Calculated properties

hybrid DFT (HSE06) gives NaClF (I4/mmm) an average electron effective mass of 1.04 m0. MACE-MPA-0 (machine-learned potential) gives NaCuBi2O2Se2 (No. 115) an E_form of -0.83 eV per atom. DFT (LDA) gives Ag2InSbSe4 (Cmme) (remark: doubtful: it includes the strain energy of another functional's geometry) a ΔE relative to the I-4m2 configuration of 1.800 meV per atom. DFT (PBEsol) predicts that In7Te (Fm-3m) (+0.8% uniaxial strain along [111]) has a calculated VBM–CBM gap of 0.00 eV. DFT (PBEsol) gives ZrMnGe (P-62m) (spins parallel) a magnetic moment per atom of 0.78 Bohr magnetons per atom. DFT (r2SCAN) gives HfSiO4 (Cmmm) (+1.2% biaxial strain in the (010) plane) a directionally averaged hole effective mass (harmonic mean) of 1.647 m0, an energy relative to the unstrained structure of 6.946 meV per atom and an average in-plane normal stress (+ tensile, − compressive) of 9.283 GPa. evGW0@r²SCAN gives Au2Bi2O2SSe (No. 99) a calculated VBM–CBM gap of 0.51 eV. DFT (r2SCAN) gives Ni3Pd3AgBi (No. 38) (spins ferromagnetic) (remark: doubtful) an average volume per atom of 14.7 Å^3/atom. hybrid DFT (HSE06) gives K2InGaSb2 (Cm) a mean distance between the gallium site and the 4 closest atoms of 2.788 Å. DFT (LDA) predicts that MoB3 (No. 166) (on the lattice of CrB3) has a calculated VBM–CBM gap of 0.00 eV. AM05 gives Hf6NO (No. 147) an electronic density of states near the Fermi level (within about 0.4 eV) of 0.553 states/eV per atom. MS-PBEl predicts that Hf2Zr2S5Te3 (No. 6) (-3.6% uniaxial strain along [001]) has a calculated VBM–CBM gap of 0.00 eV. DFT (PBEsol) predicts that AuGeBi (P3m1) has an electronic density of states near the Fermi level (within about 0.2 eV) of 0.432 states/eV per atom and an avg. Fermi velocity v_F of 8.532 10⁵ m/s. DFT (PBEsol) predicts that GdAuOSe (No. 129) has an average volume per atom of 17.9 Å^3/atom. DFT (r2SCAN) predicts that Mg4La4CdHg3In4 (P-43m) (remark: doubtful: differences from other cells or methods may come from unequal k-meshes, smearings or other settings) has an arithmetic mean of the Voigt and Reuss shear moduli of 14.03 GPa, a VRH Young's modulus of 38.63 GPa, a stiffness matrix element C11 of 68.62 GPa, a stiffness matrix element C12 of 43.96 GPa and a stiffness matrix element C44 of 15.29 GPa. DFT (PBEsol) gives ScCu5 (No. 216) an E_form of -0.17 eV per atom. hybrid DFT (HSE06) predicts that MgZn4Se4Te (No. 160) has a calculated lowest direct band-gap energy E_dir of 1.364 eV. DFT (PBEsol) gives Mo3Pt2Cu3 (No. 155) an electronic density of states near the Fermi level (within about 0.2 eV) of 0.533 states/eV per atom, an arithmetic mean of the Voigt and Reuss shear moduli of 79.17 GPa, a VRH Young's modulus of 210.4 GPa, a stiffness matrix element C11 of 324.6 GPa, a stiffness matrix element C12 of 139.3 GPa and a stiffness matrix element C13 of 137.6 GPa. DFT (PBEsol) predicts that Ti2HfMoC4 (No. 12) (+1.5% biaxial strain in the (001) plane, other dimensions held) has an electronic density of states near the Fermi level (within about 0.2 eV) of 0.336 states/eV per atom, an energy relative to the unstrained structure of 10.01 meV per atom and an average in-plane normal stress (+ tensile, − compressive) of 9.831 GPa. r²SCAN+D3(BJ) gives C4H12CuN2O4 (No. 14) (remark: doubtful) a directionally averaged hole effective mass (harmonic mean) of 5.021 m0. DFT (PBEsol) predicts that UNiBi2 (No. 129) (remark: not the ground state) has a magnetic moment per atom of 0.45 Bohr magnetons per atom. DFT (LDA) gives InBi (No. 129) (+1.6% biaxial strain in the (110) plane) an average volume per atom of 29.7 Å^3/atom. Measurements on unstrained InBi (P4/nmm) find a volume of 29.88 Å³/atom (diffraction). MS0 predicts that Cd2Mg4S5Se (P3m1) (+1.5% shear strain between [11-20] and [0001]) has an average electron effective mass of 0.29 m0. DFT (PBEsol) predicts that IrRu3Ge4 (No. 146) has an electronic density of states near the Fermi level (within about 0.2 eV) of 0.698 states/eV per atom.